{"compound": "ordered PtSi0.25Ge0.75", "space_group": "I4mm", "method": "r²SCAN", "density of states within about 0.2 eV of the Fermi level [states/eV per atom]": 0.163}
{"compound": "ordered Ru2Ge0.5Si0.5", "space_group": "P-6m2", "method": "r²SCAN", "net moment [μB/atom]": 0.4}
{"compound": "Li2S", "space_group": "P42/mnm", "method": "rev-vdW-DF2", "hole mass (harmonic mean over directions) [m_e]": 0.847}
{"compound": "PdPt2Co3O6", "space_group": "C2/m", "system": "-1.2% biaxial strain in the (001) plane", "method": "GGA-PBEsol", "longest distance from Pt to its first shell of neighbours [Å]": 1.986, "strain normal to the (001) plane [%]": 0.661}
{"compound": "Ru2FeV", "space_group": "Fm-3m", "system": "using the Ru2FeSn cell parameters", "method": "revPBE", "net moment [μB/atom]": 1.1}
{"compound": "ordered Ge0.1Si0.9", "space_group": "I-4", "system": "-2.4% (001) biaxial strain", "method": "Tersoff (force field)", "energy relative to the unstrained cell [meV/atom]": 10.58, "mean in-plane stress, positive in tension [GPa]": -3.528}
{"compound": "ScInSi2O7", "space_group": "C2", "method": "GGA-PBE", "hole mass (harmonic mean over directions) [m_e]": 2.463}
{"compound": "Sc2InN3", "space_group": "Immm", "method": "GGA-PBE", "density [g/cm³]": 5.667, "mean distance to the nearest neighbour [Å]": 2.248, "lattice constant a [Å]": 3.253, "lattice constant b [Å]": 4.588, "lattice constant c [Å]": 9.687, "mean distance from the In site to its 6 nearest neighbours [Å]": 2.336}
{"compound": "HfNi2Si2", "space_group": "I4/mmm", "system": "-2.4% (001) biaxial strain", "method": "PET-OMAD-S (machine-learned potential)", "energy relative to the unstrained cell [meV/atom]": 9.312, "mean in-plane stress, positive in tension [GPa]": -4.903}
{"compound": "ordered KCl0.75Br0.25", "space_group": "Pmmm", "system": "-1.2% (010) biaxial strain", "method": "DFT-LDA", "longest distance from K to its first shell of neighbours [Å]": 3.749, "strain normal to the (010) plane [%]": 0.888}
{"compound": "BiAuNiSn", "space_group": "P3m1", "method": "PET-OMat-S (machine-learned potential)", "energy of formation [eV/atom]": -0.1}
{"compound": "SiO2", "space_group": "C2/c", "method": "GGA-PBEsol", "volume [Å³/atom]": 15, "expt.": "volume 17.22 Å³/atom (diffraction)"}
{"compound": "Ag3Sn4", "space_group": "Amm2", "method": "MS2", "remark": "doubtful: it includes the strain energy of another functional's geometry", "energy of formation [eV/atom]": 0.0}
{"compound": "SnZnSeTe", "space_group": "R3m", "method": "PBE+D3(BJ)", "mean electron mass [m_e]": 0.33}
{"compound": "Mg5ZnSSe5", "space_group": "Pm", "method": "GGA-PBE", "mean distance from the Mg site to its 4 nearest neighbours [Å]": 2.571}
{"compound": "W2MoO6", "system": "atomically thin sheet", "method": "SCAN", "ionization energy [eV]": 6.7}